Simulation summary

When Cu2S (Pn-3m) is calculated with DFT-LDA, the volume is 18.7 Å³/atom. Experiment gives Cu2S (P43212) a volume of 15.02 Å³/atom (diffraction).

When orthorhombic Ag₂FBr (Amm2) (under an applied pressure of 8 GPa) is calculated with DFT (PBEsol), the change in volume is -13.34 %.

When tetragonal LaOF is calculated with DFT (PBE), the volume is 16.3 Å³/atom. Experiment gives LaOF (P4/nmm) a volume of 16.32 Å³/atom (diffraction).

We ran DFT (PBE) on ZrS (P4/nmm) (+2% biaxial strain in the (100) plane) and found that its density of states within about 0.2 eV of the Fermi level is 0.654 states/eV per atom, its mean Fermi velocity is 4.781 10⁵ m/s, its energy relative to the unstrained cell is 4.796 meV/atom and its mean in-plane stress, positive in tension is 2.180 GPa.

We ran DFT (PBE) on tetragonal GeCO₄ (P4/nbm) (same cell size and shape as SnCO₄) (remark: doubtful) and found that its density of states within about 0.4 eV of the Fermi level is 0.550 states/eV per atom.

We ran r2SCAN+rVV10 on cubic SnSe₂ (Pa3̄) and found that its volume is 24.8 Å³/atom. Experimentally, SnSe2 (P-3m1) has a volume of 25.74 Å³/atom (diffraction).

We ran DFT (PBEsol) on trigonal K₃ClBr₂ (P3m1) (ordered P3m1 structure with 31% unlike-atom pairs) and found that its volume is 33.7 Å³/atom.

When LaGa2 (P6/mmm) is calculated with DFT-LDA, the density of states within about 0.2 eV of the Fermi level is 0.581 states/eV per atom and the mean Fermi velocity is 4.365 10⁵ m/s.

We ran PET-OMat-S (machine-learned potential) on Cs2BaSi4 (Ima2) (remark: without LO-TO splitting) and found that its top optical phonon is 483 cm-1.

When rhombohedral perovskite LaAlO₃ (ε_biax = +2% in the (112̄0) plane) is calculated with CHGNet 0.3.0+D3(BJ) (machine-learned potential), the volume is 11.1 Å³/atom. In the lab, unstrained LaAlO3 (R-3c) shows a volume of 10.85 Å³/atom (diffraction).

When ZnCdTe2 (R3m) (+2.25% biaxial strain in the (0001) plane) is calculated with HSE06 hybrid DFT (remark: doubtful: the step to a band edge, which was taken from another method's bands, may not hold here), the computed band gap is 1.37 eV.

When orthorhombic ZrNBr (Pmmn) (ε_biax = +0.8% in the (001) plane) is calculated with r2SCAN+D3(BJ) (remark: doubtful), the mean electron mass is 0.49 m_e.

When rutile VO2 (P42/mnm) (spins alternating (001) planes) is calculated with DFT (PBEsol), the volume is 9.6 Å³/atom. When VO2 (P42/mnm) is measured, the volume is 9.77 Å³/atom (diffraction).

When Ga3NPAs (Cm) (+0.5% biaxial strain in the (001) plane) is calculated with DFT (PBE), the density of states within about 0.4 eV of the Fermi level is 0.029 states/eV per atom.

When tetragonal ordered Hf₀.₅Ti₀.₅O₂ (I4̄m2) (ε_biax = -0.8% in the (001) plane) is calculated with MACE-MPA-0 (machine-learned potential), the lowest optical phonon at the zone centre (negative if imaginary) is -117.9 cm⁻¹.

When NiAs-type MoN (P63/mmc) is calculated with r2SCAN meta-GGA (remark: without LO-TO splitting), the top optical phonon is 560 cm-1.

We ran vdW-DF on C11b NbSi₂ and found that its energy of formation is -0.22 eV/atom. Experiment gives NbSi2 (P6222) a formation enthalpy of -32.1 kcal/mol (298 K).

When monoclinic Fe₂CoNi (P2/m) is calculated with DFT (PBEsol) (remark: doubtful), the density of states within about 0.2 eV of the Fermi level is 1.025 states/eV per atom and the spin polarisation near the Fermi level is -33.65 %.

When tetragonal K₂CdF₂Cl₂ (P4/mmm) is calculated with rev-vdW-DF2, the hole mass (harmonic mean over directions) is 1.158 m_e.

When monoclinic ordered Na₂Si₀.₅Ge₀.₅O₃ (Cm) is calculated with DFT (PBE), the computed smallest direct gap is 3.547 eV.

We ran DFT (PBEsol) on tetragonal ordered Zn₀.₅Hg₀.₅S (P4̄m2) and found that its elastic Debye temperature is 228.9 K.

When Na2CuMnF6 (P4mm) is calculated with PBE+U, the volume is 14.0 Å³/atom.

When K3RbSeO4 (R3m) is calculated with DFT (PBE), the volume is 23.7 Å³/atom.

When monoclinic CoBiTe (P2/m) is calculated with DFT (PBE), the lattice constant a is 5.523 Å, the lattice constant b is 3.852 Å, the lattice constant c is 6.422 Å, the density is 9.632 g/cm³, the mean distance to the nearest neighbour is 2.584 Å and the β of the conventional cell is 93.56 °.